Formula, Space group, Case, Method, Volume [Å³/atom], observed
vacancy-ordered double perovskite Cs2PtCl6, Fm-3m, -, PBE, 33.4, volume 29.35 Å³/atom (diffraction)
Sn2ZrHfO6 (tin zirconium hafnium oxide), "Pmm2, #25", -, optB88-vdW, 14.6, -
ReMoO6, Amm2, -, rVV10, 12.6, -
intermetallic LiCaGa, "P-6m2, #187", (0001) in-plane biaxial strain of -0.8%, PET-OMat-S (machine-learned potential), 23.4, -
Hf4Co7Ge6 (hafnium cobalt germanide), "Im-3m, #229", -, PBEsol, 13.6, -
BaZnFeH6 (barium zinc iron hydride), "F-43m, #216", -, SevenNet-0 (machine-learned potential), 11.0, -
Ta5Nb5Si6, I-4, +2.4% biaxial strain in the (001) plane, PBE, 16.6, -
Hf1 S1 Se1, "P3m1, #156", (0001) in-plane biaxial strain of -0.5%, LDA, 21.5, -
Ba1 Ca1 O12 Sb4, "P-31m, #162", (0001) in-plane biaxial strain of -0.8%, PBEsol, 14.5, -
intermetallic Re2Cr, "P-3m1, #164", (10-10) in-plane biaxial strain of +1.2%, PET-MAD-S 1.6 (machine-learned potential), 14.0, -
Ge2 Sc2 Te5, "R3m, #160", -, rev-vdW-DF2, 28.8, -
Mn2 P2 S3 Se3, "Cm, #8", (001) in-plane biaxial strain of -1.5%, LDA, 19.9, -
Sr2RuSnO6, P4/mmm, at 5 GPa, SevenNet-l3i5 (machine-learned potential), 12.9, -
wurtzite Si0.5Ge0.5, -, (11-20) in-plane biaxial strain of -2.4%, GFN1-xTB (tight binding), 22.5, -
Bi1 S1 Se1 Tl1, "C2/m, #12", -, AM05, 28.4, -
TaGe, F-43m, -, PBEsol+SOC, 24.3, -
CsCl-type MgSc, -, uniaxial strain ∥ [110]: -2%, r2SCAN, 23.1, -
Sn2PtSe6 (tin platinum selenide), "P-3m1, #164", at a pressure of 6 GPa, rev-vdW-DF2, 22.1, -
intermetallic MoAg, "Cmmm, #65", (010) in-plane biaxial strain of -1.2%, PBEsol, 15.6, -
B2NP, P-6m2, -, rev-vdW-DF2, 12.3, -
ordered Ga0.5Al0.5As, "Pmn2_1, #31", -, PET-OMat-S (machine-learned potential), 23.7, -
intermetallic W3Ta5, "P2/m, #10", -, PET-MAD-S 1.6 (machine-learned potential), 17.1, -
beta-Si3N4, P63/m, -, PBEsol, 10.5, "volume 10.39 Å³/atom (150 K, diffraction)"
xanthoconite (Ag3AsS3), -, -, r2SCAN, 21.7, volume 21.45 Å³/atom (diffraction)
beta-InSe, -, -, rev-vdW-DF2, 30.6, -
ordered W0.5Mo0.5N, "P-3m1, #164", (0001) in-plane biaxial strain of +1%, PET-OMat-S (machine-learned potential), 10.3, -
HfWN2 (hafnium tungsten nitride), "P-6m2, #187", -, PBE, 11.1, -
bct Si, "I4/mmm, #139", -, Tersoff (force field), 21.3, "Si (Fd-3m): volume 20.02 Å³/atom (298 K, diffraction)"
Hf1 Lu1 N1 O2, "Pmma, #51", -, PBEsol, 13.2, -
C1 Mo2 N3 Ta2, "P3m1, #156", -, MACE-MPA-0 (machine-learned potential), 10.7, -
NaBiF4 (sodium bismuth fluoride), "R-3m, #166", -, PBE, 15.7, -
O2 Si1, "Pna2_1, #33", -, LDA, 14.4, O2 Si1 (P3221): volume 12.56 Å³/atom (diffraction)